With GGA-PBEsol, we obtain for K₂CrF₄ (Fmmm) (remark: not the ground state) a maximum spin magnetic moment on a single atom of 3.563 μB.

Calculations on a 2D sheet of Ge₂SSe (+1% biaxial strain in its plane) with DFT-LDA yield a valence band maximum below the vacuum level of 4.67 eV.

Calculations on NbW₂Ga₆ (C222) with PET-MAD-S 1.6 (machine-learned potential) yield an atomic volume of 15.5 A^3/atom.

Calculations on Ti₃Mo₃C₂N₄ (P3m1) with PET-MAD-S 1.6 (machine-learned potential) yield a bulk modulus K of 285 GPa.

Calculations on PtTe (P63/mmc) with DFT-LDA (remark: doubtful) yield a DOS near E_F (about ±0.2 eV) of 0.576 states/eV per atom and an average v_F of 6.038 10⁵ m/s.

With WC, we obtain for a sheet of BiSbS3 (remark: doubtful) a valence band maximum below the vacuum level of 6.09 eV.

With GGA-PBE, we obtain for CoNi₃B₂ (C2) (-1.2% biaxial strain in the (100) plane) a net magnetization of 0.03 μ_B/atom.

With GGA-PBE, we obtain for GaZn (P4/mmm) (remark: doubtful) an average v_F of 13.37 10⁵ m/s.

With r²SCAN, we obtain for InGaAl₂Sb₄ (P1) (P1 order with 54% unlike pairs) a formation energy per atom of -0.23 eV per atom.

With GGA-PBE, we obtain for zinc-blende gallium mononitride a Poisson's ratio (Voigt–Reuss–Hill average) of 0.253, an empirical-model Hv of 15.17 GPa, a polycrystalline longitudinal sound velocity of 7.214 km/s, a shear sound speed (polycrystalline) of 4.148 km/s and an elastic-constant Debye temperature T_D of 600.7 K. Measurements on it find a Knoop hardness of 1830 kgf/mm², or 17.95 GPa (zincblende). Measurements on GaN (P63mc) find a transverse speed of sound of 4.444 km/s (single crystal, average of measured single-crystal elastic constants) and a Debye temperature of 608 K. Measurements on GaN (wurtzite, P63mc) find a Poisson's ratio of 0.23 and a longitudinal speed of sound of 8 km/s.

With LAK, we obtain for ZrPt₃Si₃Ge (Pm) a DOS near E_F (about ±0.2 eV) of 0.409 states/eV per atom.

Calculations on MnFeTi2O6 (R3) (at 3 GPa) with r²SCAN yield a net magnetization of 0.10 μ_B/atom.